crystal & space group & case & measured & theory & remark & result \\
\hline
wurtzite AlN & P63mc & +0.75% shear strain between [0001] and [1-100] & AlN (F-43m): highest zone-centre phonon = 646 cm⁻¹ (film, infrared spectroscopic ellipsometry) & PBEsol & without LO-TO splitting & highest zone-center phonon 715 cm-1 \\
C3 N1 Zr4 & R$\bar{3}$m, No. 166 & +0.8% biaxial strain in the (10-10) plane & - & PBE & - & calculated band gap 0.00 eV \\
In5GaAs6 & P-4m2 & - & - & r2SCAN & - & volume 27.5 Å³/atom \\
Ca1 Hf2 O6 Sr1 & P4/mmm, No. 123 & - & - & r2SCAN & doubtful & mean distance to the nearest neighbour 2.207 Å; lattice constant a 4.087 Å; lattice constant c 8.173 Å; mean distance from the Hf site to its 6 nearest neighbours 2.044 Å \\
Cu2 Ga1 In1 Se4 & I$\bar{4}$, No. 82 & - & - & HSEsol & - & calculated band gap 0.97 eV \\
Ba$_{2}$FeNbO$_{6}$ (barium iron niobate) & P4/mmm, No. 123 & - & - & PBEsol & not the ground state & formation energy -2.60 eV/atom \\
Al1 Ga2 N4 Sc1 & P3m1, No. 156 & at 4 GPa & - & PBE & - & volume 11.9 Å³/atom \\
hexagonal Na3Sb & P63/mmc & +0.75% biaxial strain in the (0001) plane & - & PET-OMAD-S (machine-learned potential) & - & lowest optical phonon at the zone centre (negative if imaginary) 44.77 cm⁻¹ \\
Ga2NP & P3m1 & - & - & PET-MAD-S 1.6 (machine-learned potential) & - & volume 15.6 Å³/atom \\
1T-hafnium diselenide & - & -3% biaxial strain in the (0001) plane & - & MACE-MPA-0+D3(BJ) (machine-learned potential) & without LO-TO splitting & highest zone-center phonon 226 cm-1 \\
O4 Si1 Sn1 & Cmmm, No. 65 & +2% biaxial strain in the (001) plane & - & PBE+D3 & without LO-TO splitting & highest zone-center phonon 764 cm-1 \\
hcp Mg & P63/mmc & - & volume = 23.24 Å³/atom (diffraction) & MEAM (force field) & - & volume 23.2 Å³/atom \\
N1 Ti1 V1 Zr1 & P$\bar{6}$m2, No. 187 & -2% biaxial strain in the (0001) plane & - & PBEsol & - & volume 13.6 Å³/atom \\
W2MoS6 & - & sheet, +2.4% uniaxial strain in its plane, at right angles to a shortest lattice vector & - & PBEsol & - & electron affinity 4.11 eV \\
MgZnSe2 & R3m & - & - & PBE & - & hole mass (harmonic mean over directions) 0.316 m_e; shear modulus (Hill average) 17.78 GPa; Young's modulus (Hill average) 48.03 GPa; elastic constant C11 86.47 GPa; elastic constant C12 42.88 GPa \\
NaCl-type potassium iodide & - & at 4 GPa & KI (cubic, Fm-3m) at ambient pressure: density = 3.13 g/cm³ (specific gravity); KI (rock-salt, Fm-3m) at ambient pressure: a = 7.07 Å (298 K) & r2SCAN & - & lattice constant a 6.643 Å; density 3.761 g/cm³; mean distance to the nearest neighbour 3.322 Å; shortest distance from K to its first shell of neighbours 3.322 Å; longest distance from K to its first shell of neighbours 3.322 Å; change in volume -17.91 % \\
Al$_{2}$O$_{3}$ (aluminum oxide) & R3m, No. 160 & - & Al2O3 (phase not stated): electronic permittivity = 3.1 (from n squared) & PBEsol & - & lowest optical phonon at the zone centre (negative if imaginary) 225.7 cm⁻¹; mean electronic relative permittivity 3.293 \\
Pb2SnTiO6 & P4/mmm & - & - & r2SCAN & - & hole mass (harmonic mean over directions) 0.504 m_e \\
Ir1 Ni5 Pd2 Si8 & Pm, No. 6 & +0.75% uniaxial strain along [100] & - & PBE & - & lattice constant a 5.362 Å; lattice constant b 3.379 Å; lattice constant c 11.74 Å; density 7.205 g/cm³; mean distance to the nearest neighbour 2.337 Å; shortest distance from Ir to its first shell of neighbours 2.398 Å \\
Ag1 In2 Na1 S4 & C2/m, No. 12 & - & - & MS2 & - & hole mass (harmonic mean over directions) 0.917 m_e \\
Rb$_{2}$O (rubidium monoxide) & R$\bar{3}$m, No. 166 & - & - & GW (G0W0 from PBE) & - & calculated smallest direct gap 0.754 eV \\
Au2 Mn1 Ni2 Sr1 & Pnma, No. 62 & - & - & PBE & - & magnetic moment 0.76 μB/atom \\
Hg2 Pd1 Zn1 & Pmm2, No. 25 & -1.5% biaxial strain in the (001) plane & - & PBEsol & doubtful & energy relative to the unstrained cell 2.880 meV/atom \\
SnO$_{2}$ (tin dioxide) & I4$_{1}$/amd, No. 141 & on the lattice of TiO2 & unstrained SnO2 (P42/mnm): highest zone-centre phonon = 781 cm⁻¹ (Raman) & PBE & without LO-TO splitting & highest zone-center phonon 939 cm-1 \\